According to TASK, tetragonal cesium lead tribromide (uniaxially strained by -1% along [001]) has a hole mass (harmonic mean over directions) of 0.269 m_e. When unstrained CsPbBr3 (Pnma) is measured, the hole mass is 0.26 m_e (angle-resolved photoelectron spectroscopy). According to r²SCAN+rVV10+SOC, Bi2Se3S (No. 8) has a calculated band gap of 0.62 eV. According to EAM (force field), Co4AgNiAl2 (Cmmm) has a bulk modulus of 112 GPa. At the PET-OMAD-S (machine-learned potential) level, In2Ga3As4Sb (No. 119) shows a volume of 26.0 Å³ per atom. At the PET-MAD-S 1.6 (machine-learned potential) level, LiBi2NbO6 (lithium bismuth niobium oxide) (No. 146) (R3 ordering, 40% unlike pairs) (remark: doubtful: a label or description may not fit the structure that was computed) shows a volume of 14.2 Å³ per atom. According to DFT (r2SCAN), Cu2CdTiSe2Te2 (No. 42) has a volume of 26.0 Å³ per atom. According to DD-RSH-CAM, β-PbO (Pbcm) has an onset of strong absorption (10 per μm) of 3.723 eV, a reflectance at 589 nm of 18.81 %, a refractive index at 589 nm of 2.532, an extinction coefficient at 589 nm of 0.000, a refractive index at 193 nm of 1.966 and an extinction coefficient at 193 nm of 1.635. Experimentally, it has a refractive index of 2.51 (massicot, at 589 nm). At the MACE-MPA-0 (machine-learned potential) level, Ba2Mg2As2O (No. 139) shows a volume of 23.9 Å³ per atom. At the Stillinger-Weber (force field) level, CdHgZn3Se5 (cadmium mercury zinc selenide) (No. 160) shows a lowest optical phonon at the zone centre (negative if imaginary) of 34.52 cm⁻¹. According to DFT-PBEsol, TaAg intermetallic (No. 67) has a transverse speed of sound in a polycrystal of 1.813 km/s and an elastic Debye temperature of 236.2 K. At the DFT (r2SCAN) level, Nb4V2Mo3 intermetallic (No. 164) (biaxial ε∥ = +1%, (0001) plane) shows a strain normal to the (0001) plane of -1.126 %. At the DFT (r2SCAN) level, Bi5As4Te (No. 71) (at a pressure of 1 GPa) shows a volume of 27.9 Å³ per atom.